Computed values

[GGA-PBEsol] ordered ScIn0.5Ga0.5O3 (#187): orientationally averaged effective hole mass (harmonic average) = 1.188 m_0
[SevenNet-0 (machine-learned potential)] Al4HfZrC5 (R3m), +3% biaxial strain in the (0001) plane: mean atomic volume = 13 Å³/atom
[PET-OMat-S+D3(BJ) (machine-learned potential)] MgGeSb2 (Pna21), -1% biaxial strain in the (001) plane: elastic strain energy = 1.563 meV atom⁻¹, mean in-plane normal stress in the tension-positive convention = -0.816 GPa
[MACE-MPA-0 (machine-learned potential)] Co3Cu2 (#12), +0.8% biaxial strain parallel to (100): elastic strain energy = 0.990 meV atom⁻¹, mean in-plane normal stress in the tension-positive convention = 1.713 GPa
[GGA-PBE] In2Si2O7 (C2/m), -1% biaxial strain in the (001) plane: mean atomic volume = 12 Å³/atom; vs experimental value: unstrained In2Si2O7 (C2/m): volume = 11.89 Å³/atom (300 K, diffraction)
[WC] In2AlP2Sb (#44), -3% biaxial strain parallel to (001): calculated band gap = 0.3 eV
[GGA-PBEsol] Sr2AlTaO6 (#123), +1% biaxial strain parallel to (001): elastic strain energy = 2.759 meV atom⁻¹, mean in-plane normal stress in the tension-positive convention = 3.879 GPa
[GGA-PBE] Ca2ZrSnO6 (P4/mmm), at 2.5 GPa: a = 4.082 Å, lattice parameter c = 8.099 Å, ρ = 4.750 g/cm3, mean distance to the closest neighbouring atom = 2.190 Å, distance from tin to the closest atom in its first coordination shell = 2.001 Å, longest center-to-vertex distance in the Sn coordination polyhedron = 2.041 Å